Simulation summary

formula, space group, theory, E_f [eV atom⁻¹], measured
CaRhGe, P4/nmm, DFT (PBEsol), -0.79, -
tetragonal GaTh, "I41/amd, no. 141", DFT (PBE), -0.51, -
LaNiGa2, Cmcm, DFT (PBEsol), -0.63, -
tetragonal CuFeSb, "P4/nmm, no. 129", DFT (r2SCAN), 0.04, -
tetragonal Pd2YP2, "I4/mmm, no. 139", DFT (r2SCAN), -1.02, -
CsAlS2, I-42d, r2SCAN+rVV10, -1.48, -
tetragonal RhSrNaSi, "P4/nmm, no. 129", r2SCAN+rVV10, -0.63, -
orthorhombic Al6AcBa, "Pmm2, no. 25", DFT (r2SCAN), -0.34, -
orthorhombic PdLa, "Cmcm, no. 63", DFT (PBE), -0.81, "formation enthalpy = -150 kJ/mol (298 K, high temperature calorimetry)"
cubic Th4CN3, "Pm-3m, no. 221", DFT (r2SCAN), -1.41, -
Cs3Ho2Cl9, R-3c, r2SCAN+rVV10, -2.63, -
CsThRe4P4, P4/mmm, DFT (PBE), -0.48, -
orthorhombic Pt3Zr3Sc2, "Cmcm, no. 63", DFT (r2SCAN), -0.98, -
trigonal YTlTe2, "P-3m1, no. 164", r2SCAN+rVV10, -1.21, -
rhombohedral Zn3As2O8, "R-3m, no. 166", DFT (r2SCAN), -1.47, -
alpha-Ni2ThP2, -, DFT (r2SCAN), -1.12, -
hexagonal VLiSe2, "P63/mmc, no. 194", r2SCAN+rVV10, -1.12, -
YAu2, I4/mmm, r2SCAN+rVV10, -0.91, formation enthalpy = -253.8 kJ/mol (high-temperature direct synthesis calorimetry)
Sr2MnTeO6, P21/c, r2SCAN+U, -2.42, -
monoclinic MgPbI4, "C2/m, no. 12", HSE06+D3, -0.92, -
monoclinic Y3CNF2, "P21/m, no. 11", DFT (r2SCAN), -2.46, -
monoclinic UPb2O5, "P2/m, no. 10", DFT (r2SCAN), -2.24, -
orthorhombic Al2CaBa2Ge2, "Immm, no. 71", DFT (PBE), -0.47, -
rhombohedral AgNO3, "R-3c, no. 167", DFT (r2SCAN), -0.29, AgNO3 (Pbca): formation enthalpy = -129.39 kJ/mol (298 K)
tetragonal MoO5P, "P4/n, no. 85", DFT (r2SCAN), -2.23, -
trigonal Mo6Zr2Lu, "P-3m1, no. 164", DFT (PBE), -0.08, -
rhombohedral BSe, "R-3m, no. 166", r2SCAN+rVV10, -0.23, -
Li3N, Pm-3m, r2SCAN+rVV10, -0.45, "Li3N (P6/mmm): formation enthalpy = -164.6 kJ/mol, or -0.4265 eV/atom (298 K)"
tetragonal Cu2BaO2, "I41/amd, no. 141", DFT (r2SCAN), -1.50, -
cubic SnZrPt2, "Fm-3m, no. 225", DFT (r2SCAN), -0.81, -
hexagonal PdSmP, "P63/mmc, no. 194", DFT (r2SCAN), -1.40, -
K2ZnH4, P21/m, r2SCAN+rVV10, -0.30, -